First-principles data

Ta2O5 (C2/m) was studied in B3LYP, where its calculated smallest direct gap equals 5.195 eV and its median optical transition energy equals 9.692 eV. Measurements on Ta2O5 (Amm2) find a band gap of 4.0 eV (powder, diffuse reflectance). Sr₄Zr₃O₁₀ (strontium zirconium oxide) (I4/mmm) was studied in M05-2X, where its calculated smallest direct gap equals 8.521 eV.